Computed values

Crystal & Symmetry & Case & Method & Remark & Result & measured \\
\hline
HfZr2TiO8 & P-42m & +0.5% biaxial strain in the (100) plane & r2SCAN & without LO-TO splitting & highest zone-center phonon 741 cm⁻¹ & - \\
Ir5CuAl4 & P4/mmm & - & PET-OMat-S (machine-learned potential) & - & lowest optical phonon at the zone centre (negative if imaginary) 61.40 cm⁻¹ & - \\
ordered ScTe0.5Se1.5 & P-4m2, tetragonal & - & LDA & - & volume 21.0 Å³ per atom & - \\
ordered CdS0.4Se0.6 & R-3m, rhombohedral & - & LDA & - & density of states within about 0.2 eV of the Fermi level 0.246 states/eV per atom & - \\
Ti3Pt2PdGa2Al & Amm2, orthorhombic & - & r2SCAN & - & density 9.590 g/cm³; mean distance to the nearest neighbour 2.612 Å; lattice constant a 3.116 Å; lattice constant b 12.50 Å; lattice constant c 7.172 Å; mean distance from the Ga site to its 12 nearest neighbours 2.833 Å & - \\
B2Al4P3As3 & P3m1, trigonal & - & mBEEF & - & electron effective mass 0.21 electron masses & - \\
Zn3Se2Te & I-4m2, tetragonal & - & LDA & - & calculated smallest direct gap 0.858 eV & - \\
Sr2WO5 & C2/c, monoclinic & - & DSH & - & calculated band gap 5.10 eV & Sr2WO5 (Pna21): band gap 4.0 eV (powder, UV-vis diffuse reflectance) \\
YMn2Sn2 & I4/mmm & on the lattice of YMn2Ge2 & HSE06 & - & magnetic moment 1.56 μB per atom & - \\
In3GaAsPSb2 & Cm & - & PBEsol & - & lowest optical phonon at the zone centre (negative if imaginary) 34.44 cm⁻¹ & - \\
Ba2SrS3 & P-3m1, trigonal & - & r2SCAN & without LO-TO splitting & highest zone-center phonon 249 cm⁻¹ & - \\
B4PAs2Sb & R3m, rhombohedral & +0.5% equibiaxial strain in (11-20) & PBEsol & - & energy relative to the unstrained cell 0.744 meV/atom; mean in-plane stress, positive in tension 1.681 GPa & - \\
Lu2ZrInO & P4/mmm & - & mBEEF & - & volume 19.6 Å³ per atom & - \\
CaCrBr5Cl & P1 & - & LDA & - & largest spin moment on one atom 2.558 μB & - \\
InSiS3 & P-31m, trigonal & -0.5% equibiaxial strain in (0001) & HSE06+D3 & - & calculated smallest direct gap 3.059 eV; energy relative to the unstrained cell 0.603 meV/atom; mean in-plane stress, positive in tension -0.793 GPa & - \\
BaLu2Se3 & P-3m1, trigonal & - & optB88-vdW & - & volume 26.3 Å³ per atom & - \\